Calculations on Ta3In (P4/mmm) with HISS yield an atomic volume of 18.5 A^3/atom. With SevenNet-0 (machine-learned potential), we obtain for ilmenite-type LiNbO₃ (R-3, No. 148) an atomic volume of 11.7 A^3/atom. In experiments on it, the volume is 11.26 Å³/atom (diffraction). Calculations on monoclinic Sb₂S₃ (P2₁/m, No. 11) with SevenNet-l3i5+D3(BJ) (machine-learned potential) yield an atomic volume of 24.2 A^3/atom. Experimentally, Sb2S3 (Pnma) has a volume of 24.33 Å³/atom (225 K, diffraction). With r²SCAN, we obtain for LaPdGeN (P4/nmm) an atomic volume of 17.6 A^3/atom. With MACE-MPA-0 (machine-learned potential), we obtain for tetragonal NiAu₄Ag (P4/mmm, No. 123) an atomic volume of 16.8 A^3/atom. Calculations on monoclinic TiSn₂S₂Se₄ (C2/m, No. 12) with rVV10 yield an atomic volume of 24.6 A^3/atom. With r²SCAN, we obtain for tetragonal Hf₄CN (I4₁md, No. 109) an atomic volume of 15.8 A^3/atom. With PET-OMat-S (machine-learned potential), we obtain for Li2Ba2ZrS5 (C2/m) an atomic volume of 23.8 A^3/atom. With PBEsol, we obtain for tetragonal CsNa₃La₂Ru₂O₁₂ (P-4m2, No. 115) an atomic volume of 15.0 A^3/atom. Calculations on trigonal Bi₃SbSi₆S₁₈ (P3, No. 143) with HSE06 yield an atomic volume of 27.1 A^3/atom. With r²SCAN, we obtain for monoclinic Pd₃Rh₄PtAg₄ (Cm, No. 8) an atomic volume of 15.2 A^3/atom. With PBEsol, we obtain for monoclinic Ca₂Ag₃AuGe₂S₈ (P2, No. 3) an atomic volume of 21.2 A^3/atom. With r²SCAN, we obtain for tetragonal LaPdNiGe₂ (P4/nmm, No. 129) an atomic volume of 18.1 A^3/atom. With r²SCAN, we obtain for LaPd2Au (Pmma) an atomic volume of 20.6 A^3/atom. Calculations on tetragonal VCu₈ (I4/mmm, No. 139) with MACE-MPA-0 (machine-learned potential) (remark: not the ground state) yield an atomic volume of 12.4 A^3/atom. With r²SCAN+D3(BJ)-ATM, we obtain for monoclinic Nb₂CSe₂ (C2/m, No. 12) an atomic volume of 17.6 A^3/atom.